First-principles data

When orthorhombic BaCaMgTe3 in Cmcm is calculated with PET-OMat-S (machine-learned potential) (remark: without LO-TO splitting), the top zone-centre optical mode is 268 cm⁻¹.
As measured, BaS2 (C2/c) has a highest zone-centre phonon of 474 cm⁻¹ (nanostructure, Raman). We ran HSE06 on orthorhombic BaS2 in Immm (under biaxial strain of +2.4% in the (010) plane) (remark: without LO-TO splitting) and found that its top zone-centre optical mode is 506 cm⁻¹.
We ran r2SCAN on rhombohedral NaSbSe2 in R-3m (under biaxial strain of -1.5% in the (11-20) plane) (remark: without LO-TO splitting) and found that its top zone-centre optical mode is 195 cm⁻¹.
We ran HSE06 on cubic Hf8CN in Fm-3m (constrained to the Ti8CN lattice) (remark: without LO-TO splitting) and found that its top zone-centre optical mode is 779 cm⁻¹.
We ran PET-OMAD-S+D3(BJ) (machine-learned potential) on trigonal TlSiS3 in P-31m (under biaxial strain of +1.5% in the (0001) plane, other dimensions fixed) (remark: without LO-TO splitting) and found that its top zone-centre optical mode is 532 cm⁻¹.
When Pt4Ta3Nb in I4/mmm (on the lattice of Pt4NbV3) is calculated with PET-MAD-S 1.6 (machine-learned potential) (remark: without LO-TO splitting), the top zone-centre optical mode is 281 cm⁻¹.
When rhombohedral KScC2O6 in R-3 is calculated with vdW-DF2 (remark: without LO-TO splitting), the top zone-centre optical mode is 1310 cm⁻¹.
When monoclinic InPS3 in C2/m is calculated with rVV10 (remark: without LO-TO splitting), the top zone-centre optical mode is 408 cm⁻¹.
Experimentally, unstrained TaP (I41md) has a highest zone-centre phonon of 411 cm⁻¹ (single crystal, Raman at room temperature). When TaP in I41md (+0.8% biaxial strain in the (001) plane) is calculated with LDA (remark: without LO-TO splitting), the top zone-centre optical mode is 411 cm⁻¹.
We ran HSE12s on L12 TiAl3 in Pm-3m (remark: without LO-TO splitting) and found that its top zone-centre optical mode is 357 cm⁻¹.
We ran PBEsol on tetragonal Pb4SSe3 in P4/mmm (remark: without LO-TO splitting) and found that its top zone-centre optical mode is 173 cm⁻¹.
When ZrNiSi in C2/m is calculated with SevenNet-0 (machine-learned potential) (remark: without LO-TO splitting), the top zone-centre optical mode is 363 cm⁻¹.
When monoclinic RbHBrI in Pm is calculated with PBEsol (remark: without LO-TO splitting), the top zone-centre optical mode is 1422 cm⁻¹.
We ran MACE-MPA-0 (machine-learned potential) on orthorhombic Y2NiSi in Amm2 (remark: without LO-TO splitting) and found that its top zone-centre optical mode is 267 cm⁻¹.
We ran MACE-MPA-0 (machine-learned potential) on tetragonal La2NiGa in P4/mmm (remark: without LO-TO splitting) and found that its top zone-centre optical mode is 107 cm⁻¹.
When orthorhombic RuB2 (under biaxial strain of -1% in the (100) plane) is calculated with MACE-MPA-0 (machine-learned potential) (remark: without LO-TO splitting), the top zone-centre optical mode is 709 cm⁻¹.
When monoclinic Rb2HSeI in P21/m is calculated with PET-OMAD-S+D3(BJ) (machine-learned potential) (remark: doubtful: it relaxed to a cell whose proportions differ from the given one's by over 8%; without LO-TO splitting), the top zone-centre optical mode is 2279 cm⁻¹.
We ran r2SCAN on hexagonal MnIn in P6/mmm (remark: without LO-TO splitting) and found that its top zone-centre optical mode is 250 cm⁻¹.
When CdSe in P42/mnm is calculated with optB88-vdW (remark: without LO-TO splitting), the top zone-centre optical mode is 188 cm⁻¹.
We ran LDA on CaTlSeCl in R3m (on the lattice of CaTlSeBr) (remark: without LO-TO splitting) and found that its top zone-centre optical mode is 226 cm⁻¹.
We ran HISS+SOC on trigonal RbCaSbCl6 in P312 (remark: without LO-TO splitting) and found that its top zone-centre optical mode is 256 cm⁻¹.
We ran r2SCAN on monoclinic Sn3Si5GeC3 in Cm (under biaxial strain of +1.5% in the (001) plane) (remark: without LO-TO splitting) and found that its top zone-centre optical mode is 711 cm⁻¹.
We ran r2SCAN on Ga3BNP3 in Cm (on the lattice of Ga3BNAs3) (remark: without LO-TO splitting) and found that its top zone-centre optical mode is 718 cm⁻¹.
When AgZnInSe3 in Cm is calculated with PBEsol (remark: without LO-TO splitting), the top zone-centre optical mode is 227 cm⁻¹.